Simulation summary

- alpha-chromium(III) oxide: r2SCAN+U formation energy per atom -2.38 eV atom⁻¹; vs experiment: formation enthalpy -1128.4 kJ/mol (hexagonal, 298 K)
- NaCl-type praseodymium arsenide: LAK formation energy per atom -1.64 eV atom⁻¹; vs experiment: formation enthalpy -73.4 kcal/mol (NaCl structure)
- hexagonal nickel(II) sulfide: vdW-DF3-opt2 formation energy per atom -0.37 eV atom⁻¹; vs experiment: formation enthalpy -92.8 kJ/mol (NiAs type, 298 K)
- orthorhombic TlTaS3 (space group Pnma, #62): revTPSS formation energy per atom -0.79 eV atom⁻¹
- cubic Tl3VS4 (thallium vanadium sulfide) (space group I-43m, #217): SCAN formation energy per atom -0.70 eV atom⁻¹
- B2 RhGa (space group Pm-3m): r2SCAN0 formation energy per atom -1.02 eV atom⁻¹; vs experiment: formation enthalpy -146 kJ/mol (give or take 0.024, by direct synthesis calorimetry)
- orthorhombic CsSmGeSe4 (space group P212121, #19): DFT-PBEsol formation energy per atom -1.16 eV atom⁻¹
- Ca2Mg5Si8O22(OH)2 (space group C2/m): r2SCAN+rVV10 formation energy per atom -3.04 eV atom⁻¹; vs experiment: formation enthalpy -12306 kJ/mol (tremolite, 298 K, assessed for consistency with phase equilibria)
- hexagonal cerium sesquioxide: MS2 formation energy per atom -3.43 eV atom⁻¹; vs experiment: formation enthalpy -435.4 kcal/mol (298 K)
- Rh2Si (space group Pnma): optB86b-vdW formation energy per atom -0.70 eV atom⁻¹
- alpha-quartz germania (space group P3121, #152): DFT (LDA) formation energy per atom -1.88 eV atom⁻¹; vs experiment: formation enthalpy -132.3 kcal/mol (hexagonal, α-quartz type, 298 K)
- CsCuZrS3 (space group Cmcm): r2SCAN0 formation energy per atom -1.59 eV atom⁻¹